Calculations on Ti2CAs (R3m) with GGA-PBEsol yield a D(E) averaged from about 0.2 eV below to about 0.2 eV above EF of 0.593 states/eV per atom, an average electron speed at the Fermi level of 3.924 10⁵ m/s, a G_VRH of 78.49 GPa, a Young's modulus (Voigt–Reuss–Hill average) of 205.1 GPa, a Drude plasma energy ħω_p averaged over directions of 4.655 eV and a basal-plane Drude plasma energy ħω_p of 4.411 eV. With MACE-MPA-0 (machine-learned potential), we obtain for the Ta-Mo compound TaMo5 (Cmmm) an average volume per atom of 16.1 Å³/atom. Calculations on the barium calcium nitride BaCaN4 (C2) (-1% biaxial strain in the (001) plane) with GGA-PBEsol yield a D(E) averaged from about 0.2 eV below to about 0.2 eV above EF of 0.454 states/eV per atom, a ΔE vs. the undeformed cell of 0.842 meV atom⁻¹ and an average of the two in-plane principal stresses (tension taken as positive) of -0.868 GPa. When PtTe2 (P-3m1) is measured, the volume is 24.43 Å³/atom (diffraction). With HSE06, we obtain for PtTe2 (P-3m1) an average volume per atom of 25.2 Å³/atom. Calculations on the tin hafnium telluride Sn2HfTe6 (C2/m) with optB86b-vdW (remark: doubtful: it includes the strain energy of another functional's geometry) yield a formation enthalpy of -0.31 eV atom⁻¹. With GGA-PBEsol, we obtain for the magnesium cadmium oxide Mg2CdO3 (I4/mmm) a lowest q = 0 optical phonon frequency ν_opt (minus sign if imaginary) of 131.9 cm^-1, a lattice thermal conductivity (κxx + κyy + κzz)/3 at 300 K of 5.805 W m-1 K-1, a lattice thermal conductivity perpendicular to the c axis at 300 K of 6.913 W m-1 K-1 and an average κL at 300 K (isotopically pure) of 5.876 W m-1 K-1. With GGA-PBEsol, we obtain for GaAl3BAs5 (R3m) a formation enthalpy of -0.19 eV atom⁻¹. Calculations on the Pd-Cu-Sn compound Pd2CuSn4 (R-3m) (+1.6% biaxial strain in the (10-10) plane) with N12 yield a D(E) averaged from about 0.2 eV below to about 0.2 eV above EF of 0.378 states/eV per atom, a ΔE vs. the undeformed cell of 3.019 meV atom⁻¹ and an average of the two in-plane principal stresses (tension taken as positive) of 1.556 GPa. With HSE12s+SOC, we obtain for SrHfNbVO8 (Cm) a B0 of 58 GPa. Calculations on WNbS2Se2 (Amm2) with r²SCAN+D3(BJ) yield a D(E) averaged from about 0.4 eV below to about 0.4 eV above EF of 0.444 states/eV per atom and a frequency of the highest optical mode at Γ in the computed cell of 402.5 cm^-1. With HSE06, we obtain for the rubidium lithium bromide RbLiBr2 (P4/nmm) a calculated band gap of 4.98 eV. With rVV10, we obtain for the copper tin sulfide CuSnS3 (R-3) (-1.5% uniaxial strain along [0001]) an average volume per atom of 21.4 Å³/atom.